PBEsol predicts that NiCo2Fe3 (P-3m1) has a density of 8.587 g/cm³, a mean distance to the nearest neighbour of 2.425 Å, a lattice constant a of 3.972 Å, a lattice constant c of 4.870 Å and a mean distance from the Ni site to its 14 nearest neighbours of 2.593 Å.
r²SCAN gives Au6Cs4S5 (P31m) (at 2 GPa) a change in volume of -10.47 %.
LDA predicts that ordered Ta0.5Nb0.5As0.5P0.5 (Imm2) (at 5 GPa) (remark: doubtful) has a mean Fermi velocity of 3.325 10⁵ m/s.
PBE gives MnSc3BC3 (Cm) a formation energy of -0.47 eV per atom.
PBE predicts that magnesium titanium trioxide (C2/m) (+2% biaxial strain in the (001) plane) (remark: doubtful) has an electron effective mass of 4.11 electron masses.
In the lab, unstrained Ga (Cmce) shows a band gap of 0 eV (a metal, no gap). LAK gives elemental gallium-II (I-43d) (+1% biaxial strain in the (111) plane, other dimensions held) a theoretical band gap of 0.00 eV.
PBEsol predicts that pyrite-type CdSe2 (Pa-3) has a theoretical band gap of 0.54 eV.
PBEsol predicts that Al3Ag (C2/m) (-1.6% biaxial strain in the (001) plane) has a lattice constant a of 18.22 Å, a lattice constant b of 2.875 Å, a lattice constant c of 4.917 Å, a density of 4.894 g/cm³, a mean distance to the nearest neighbour of 2.760 Å and a shortest distance from Al to its first shell of neighbours of 2.754 Å.
PET-OMat-S+D3(BJ) (machine-learned potential) predicts that ordered AlAs0.5Sb0.5 (R3m) has a lowest optical phonon at the zone centre (negative if imaginary) of 52.97 cm⁻¹.
PBE predicts that NbSF2 (P4/mmm) has a density of states within about 0.2 eV of the Fermi level of 0.465 states/eV per atom and a mean Fermi velocity of 4.958 10⁵ m/s.
LDA gives ordered SrZr0.5Hf0.5O3 (I4/m) an electron effective mass of 0.67 electron masses.
SevenNet-l3i5 (machine-learned potential) predicts that NbTiAs2Cl2 (P2/m) has a bulk modulus of 18 GPa.
PBE predicts that MgZnSe2 (R-3m) (at 1 GPa) has a lowest optical phonon at the zone centre (negative if imaginary) of 47.85 cm⁻¹.
In experiments on unstrained CuI (F-43m), the static permittivity is 6.5 (experimental value quoted from Hanson et al.). PBE gives wurtzite copper monoiodide (P63mc) (+1.6% uniaxial strain along [0001]) (remark: doubtful) a static dielectric constant of 7.8.
PBE gives In3AlSb4 (Pmm2) a density of 5.117 g/cm³, a mean distance to the nearest neighbour of 2.787 Å, a lattice constant a of 4.618 Å, a lattice constant b of 9.250 Å, a lattice constant c of 6.521 Å and a mean distance from the Sb site to its 4 nearest neighbours of 2.830 Å.
MACE-MPA-0 (machine-learned potential) gives ordered Hf0.5Ti0.5S2 (P21/m) a formation energy of -1.31 eV per atom.
PET-OMat-S (machine-learned potential) predicts that ordered AlTa0.5Nb0.5N2O (P1) (-0.8% uniaxial strain along [100]) has an energy relative to the unstrained cell of 0.316 meV/atom and a uniaxial stress, positive in tension of -0.755 GPa.
PBE+D3(BJ) gives Al3Se2S (Cm) (remark: doubtful) an electron effective mass of 0.45 electron masses.
LDA gives A15 triniobium aluminide (remark: doubtful: the average over energy may be far from the value at the Fermi level itself, and can even change the other way) a density of states within about 0.2 eV of the Fermi level of 1.603 states/eV per atom.
RPBE gives Ni8CoFe2Mn (C2/m) (+1% uniaxial strain along [100]) a density of states within about 0.4 eV of the Fermi level of 0.822 states/eV per atom, a spin polarisation near the Fermi level of -43.73 % and a largest spin moment on one atom of 3.163 μB.
HSE06@PBE predicts that InGaAlN3 (Cmc21) (+0.5% biaxial strain in the (010) plane) has a theoretical band gap of 2.56 eV.
As measured, Se (P3121) has a shear modulus of 6.46 GPa (gray), a Young's modulus of 23.4 GPa (hexagonal, isotropic average from single-crystal elastic constants, ultrasonics), a C11 of 18.6 GPa (trigonal, single crystal, 298 K), a C12 of 7.1 GPa (hexagonal, single crystal, 300 K) and a C13 of 20.2 GPa (at room temperature, on a single crystal). PBE predicts that gray elemental selenium has a shear modulus (Hill average) of 7.19 GPa, a Young's modulus (Hill average) of 17.60 GPa, an elastic constant C11 of 9.12 GPa, an elastic constant C12 of 3.02 GPa and an elastic constant C13 of 10.61 GPa.
LDA predicts that LaAs3O8 (Cm) (remark: doubtful) has a hole mass (harmonic mean over directions) of 3.630 m_e.
PBEsol+D3 predicts that In6P3As2Sb (P1) has a formation energy of -0.15 eV per atom.